DFT results

HfZr2NbN4 (P3m1)
functional: PBEsol
remark: without LO-TO splitting
highest zone-center phonon: 656 cm⁻¹

BaSrTe2 (R-3m), -1.5% uniaxial strain along [11-20]
functional: r2SCAN
remark: without LO-TO splitting
highest zone-center phonon: 135 cm⁻¹

TiHfNS (R3m, No. 160)
functional: PBEsol
remark: without LO-TO splitting
highest zone-center phonon: 516 cm⁻¹

Hg5S4Se (I-4, No. 82)
functional: PET-OMAD-S (machine-learned potential)
remark: without LO-TO splitting
highest zone-center phonon: 273 cm⁻¹

Cs3SO4Cl (P-43m, No. 215)
functional: SevenNet-0 (machine-learned potential)
remark: without LO-TO splitting
highest zone-center phonon: 981 cm⁻¹

coesite (SiO2) (C2/c), +2.4% biaxial strain in the (100) plane, other dimensions held
functional: PBEsol
remark: without LO-TO splitting
highest zone-center phonon: 1137 cm⁻¹
experiment: unstrained SiO2 (rutile (stishovite), P42/mnm): highest zone-centre phonon = 967 cm⁻¹ (Raman scattering)

Mg4SeTe3 (I-42m, No. 121), (001)-plane biaxial strain: +0.8%
functional: PBEsol
remark: without LO-TO splitting
highest zone-center phonon: 287 cm⁻¹

CuLiLa2Si2 (P-6m2, No. 187)
functional: MACE-MPA-0 (machine-learned potential)
remark: without LO-TO splitting
highest zone-center phonon: 398 cm⁻¹

NiCoHfSi3 (R3m, No. 160)
functional: PET-OMat-S (machine-learned potential)
remark: without LO-TO splitting
highest zone-center phonon: 335 cm⁻¹

L11 AgPt (R-3m, No. 166)
functional: r2SCAN
remark: without LO-TO splitting
highest zone-center phonon: 183 cm⁻¹

BaPdHgIn (R3m)
functional: HSEsol
remark: without LO-TO splitting
highest zone-center phonon: 144 cm⁻¹

Ti3C2N (I4/mmm, No. 139)
functional: HSE06
remark: without LO-TO splitting
highest zone-center phonon: 693 cm⁻¹

Rb5HBr3F (Cm, No. 8)
functional: r2SCAN
remark: without LO-TO splitting
highest zone-center phonon: 541 cm⁻¹

beta-tin, +1.5% uniaxial strain parallel to [100]
functional: r2SCAN
remark: without LO-TO splitting
highest zone-center phonon: 123 cm⁻¹
experiment: unstrained Sn (beta-Sn, body-centred tetragonal, I41/amd): highest zone-centre phonon = 125.1 cm⁻¹ (300 K, Raman scattering)

AuCs5I4 (I4/mmm, No. 139)
functional: r2SCAN
remark: without LO-TO splitting
highest zone-center phonon: 75 cm⁻¹

VCuAu2 (I-4m2)
functional: HSE06
remark: not the ground state; doubtful: the cell isn't fully relaxed; without LO-TO splitting
highest zone-center phonon: 205 cm⁻¹